Compound	Space group	Method	Remark	Result	experiment
KCo2S3	#63	DFT-r2SCAN	-	maximum local magnetic moment 2.11 Bohr magnetons; magnetic polarization J 0.00 T; absolute spin polarisation at the Fermi level 0.0 %; ferromagnetic stabilization energy relative to the lowest competing magnetic order -94.3 meV per magnetic atom	-
CsCoO2	#71	r2SCAN+U	-	maximum local magnetic moment 2.76 Bohr magnetons; magnetic polarization J 0.00 T; ferromagnetic stabilization energy relative to the lowest competing magnetic order -1 meV per magnetic atom	CsCoO2 (Cmce): ordered moment = 2.628 μB (for Co, 300 K, neutron powder diffraction)
Ta3V2Ru5	P2/m	DFT-PBE	-	maximum local magnetic moment 0.84 Bohr magnetons; magnetic polarization J 0.00 T; absolute spin polarisation at the Fermi level 0.0 %; ferromagnetic stabilization energy relative to the lowest competing magnetic order -26 meV per magnetic atom	-
EuCrN3	#221	DFT-PBE	-	maximum local magnetic moment 6.28 Bohr magnetons; magnetic polarization J 1.28 T; absolute spin polarisation at the Fermi level 38 %; ferromagnetic stabilization energy relative to the lowest competing magnetic order 19 meV per magnetic atom	-
FeSiO3(OH)	Pm	DFT-r2SCAN	-	maximum local magnetic moment 3.79 Bohr magnetons; magnetic polarization J 0.00 T; ferromagnetic stabilization energy relative to the lowest competing magnetic order -64 meV per magnetic atom	-
magnesium manganese silicate olivine	-	r2SCAN+U	-	maximum local magnetic moment 4.24 Bohr magnetons; magnetic polarization J 0.00 T; ferromagnetic stabilization energy relative to the lowest competing magnetic order -14 meV per magnetic atom	-
BaFeON	#63	r2SCAN+rVV10	-	maximum local magnetic moment 3.06 Bohr magnetons; magnetic polarization J 0.00 T; ferromagnetic stabilization energy relative to the lowest competing magnetic order -702.8 meV per magnetic atom	-
SrMn2O4	P21/m	r2SCAN+U	-	maximum local magnetic moment 3.31 Bohr magnetons; magnetic polarization J 0.00 T; ferromagnetic stabilization energy relative to the lowest competing magnetic order -54 meV per magnetic atom	-
CaNi2RhO6	#5	DFT-r2SCAN	the magnetic order is undecided	maximum local magnetic moment 0.91 Bohr magnetons; magnetic polarization J 0.00 T; ferromagnetic stabilization energy relative to the lowest competing magnetic order -1 meV per magnetic atom	-
Na3Mo2Cl9	#155	DFT-PBE	-	maximum local magnetic moment 1.37 Bohr magnetons; magnetic polarization J 0.00 T; ferromagnetic stabilization energy relative to the lowest competing magnetic order -130 meV per magnetic atom	-
YMnPd	#74	DFT-r2SCAN	-	maximum local magnetic moment 3.82 Bohr magnetons; magnetic polarization J 0.00 T; absolute spin polarisation at the Fermi level 0.0 %; ferromagnetic stabilization energy relative to the lowest competing magnetic order -10.2 meV per magnetic atom	-
Fe4CoRhIr2	#166	DFT-r2SCAN	-	maximum local magnetic moment 3.33 Bohr magnetons; magnetic polarization J 1.99 T; absolute spin polarisation at the Fermi level 68 %; ferromagnetic stabilization energy relative to the lowest competing magnetic order 50 meV per magnetic atom	-
Rb4Mn3Br12	#166	r2SCAN+U+rVV10	the magnetic order is undecided	maximum local magnetic moment 4.49 Bohr magnetons; magnetic polarization J 0.26 T; absolute spin polarisation at the Fermi level 100 %; ferromagnetic stabilization energy relative to the lowest competing magnetic order 2 meV per magnetic atom	-
Mg2FeRh3S8	#160	DFT-r2SCAN	-	maximum local magnetic moment 3.49 Bohr magnetons; magnetic polarization J 0.00 T; ferromagnetic stabilization energy relative to the lowest competing magnetic order -15.5 meV per magnetic atom	-
CoTiF8	Imm2	r2SCAN+U	the magnetic order is undecided	maximum local magnetic moment 0.77 Bohr magnetons; magnetic polarization J 0.10 T; ferromagnetic stabilization energy relative to the lowest competing magnetic order 0.0 meV per magnetic atom	-
La3Br7	#229	r2SCAN+U	-	maximum local magnetic moment 0.24 Bohr magnetons; magnetic polarization J 0.00 T; absolute spin polarisation at the Fermi level 93 %; ferromagnetic stabilization energy relative to the lowest competing magnetic order 41.3 meV per magnetic atom	-
Ba3VN3	#176	DFT-r2SCAN	-	maximum local magnetic moment 0.33 Bohr magnetons; magnetic polarization J 0.07 T; absolute spin polarisation at the Fermi level 65 %; ferromagnetic stabilization energy relative to the lowest competing magnetic order 5 meV per magnetic atom	-
SrVHO2	#123	DFT-r2SCAN	-	maximum local magnetic moment 1.26 Bohr magnetons; magnetic polarization J 0.00 T; ferromagnetic stabilization energy relative to the lowest competing magnetic order -151 meV per magnetic atom	ordered moment = 1.56 μB (for V)
Rb2HgNiCl6	C2/m	r2SCAN+rVV10	-	maximum local magnetic moment 1.54 Bohr magnetons; magnetic polarization J 0.00 T; ferromagnetic stabilization energy relative to the lowest competing magnetic order -53 meV per magnetic atom	-
Lu3Ru9Be2B4	#191	DFT-r2SCAN	-	maximum local magnetic moment 0.20 Bohr magnetons; magnetic polarization J 0.07 T; absolute spin polarisation at the Fermi level 9 %; ferromagnetic stabilization energy relative to the lowest competing magnetic order 1 meV per magnetic atom	-
Rb2Mn3S4	#1	r2SCAN+rVV10	-	maximum local magnetic moment 4.06 Bohr magnetons; magnetic polarization J 0.27 T; ferromagnetic stabilization energy relative to the lowest competing magnetic order -335 meV per magnetic atom	-
Mn4AsBr5	#88	r2SCAN+U+rVV10	-	maximum local magnetic moment 4.35 Bohr magnetons; magnetic polarization J 0.00 T; ferromagnetic stabilization energy relative to the lowest competing magnetic order -46 meV per magnetic atom	-
manganese tetrafluoride (MnF4)	#2	r2SCAN+U	the magnetic order is undecided	maximum local magnetic moment 3.16 Bohr magnetons; magnetic polarization J 0.58 T; absolute spin polarisation at the Fermi level 100 %; ferromagnetic stabilization energy relative to the lowest competing magnetic order 2.5 meV per magnetic atom	-
MgMn2Ga2Si	#99	r2SCAN+rVV10	-	maximum local magnetic moment 3.13 Bohr magnetons; magnetic polarization J 0.00 T; absolute spin polarisation at the Fermi level 0.0 %; ferromagnetic stabilization energy relative to the lowest competing magnetic order -30 meV per magnetic atom	-
Cs2AgCl4	#123	DFT-HSE06	-	maximum local magnetic moment 0.39 Bohr magnetons; magnetic polarization J 0.00 T; ferromagnetic stabilization energy relative to the lowest competing magnetic order -4 meV per magnetic atom	-
TiMnSb2	P-3m1	DFT-PBE	-	maximum local magnetic moment 3.31 Bohr magnetons; magnetic polarization J 0.50 T; absolute spin polarisation at the Fermi level 16 %; ferromagnetic stabilization energy relative to the lowest competing magnetic order 29 meV per magnetic atom	-
Rb7Mn4F18	R3m	r2SCAN+U	-	maximum local magnetic moment 4.21 Bohr magnetons; magnetic polarization J 0.13 T; ferromagnetic stabilization energy relative to the lowest competing magnetic order -33 meV per magnetic atom	-
ordered FeGa0.5Al0.5	#139	DFT-r2SCAN	-	maximum local magnetic moment 2.47 Bohr magnetons; magnetic polarization J 0.00 T; absolute spin polarisation at the Fermi level 0.0 %; ferromagnetic stabilization energy relative to the lowest competing magnetic order -124 meV per magnetic atom	-
KLaMn2O6	#123	DFT-r2SCAN	-	maximum local magnetic moment 2.33 Bohr magnetons; magnetic polarization J 0.00 T; ferromagnetic stabilization energy relative to the lowest competing magnetic order -97 meV per magnetic atom	-
α-trititanium pentoxide	-	DFT-r2SCAN	-	maximum local magnetic moment 0.52 Bohr magnetons; magnetic polarization J 0.25 T; absolute spin polarisation at the Fermi level 100 %; ferromagnetic stabilization energy relative to the lowest competing magnetic order 5 meV per magnetic atom	-
ferrous pyrophosphate (Fe2P2O7)	#31	r2SCAN+U	-	maximum local magnetic moment 3.33 Bohr magnetons; magnetic polarization J 0.00 T; ferromagnetic stabilization energy relative to the lowest competing magnetic order -5 meV per magnetic atom	-
β-nickel hydroxide	-	r2SCAN+U+rVV10	-	maximum local magnetic moment 1.72 Bohr magnetons; magnetic polarization J 0.00 T; ferromagnetic stabilization energy relative to the lowest competing magnetic order -1 meV per magnetic atom	ordered moment = 2 μB (beta, brucite type, powder, for Ni, neutron diffraction)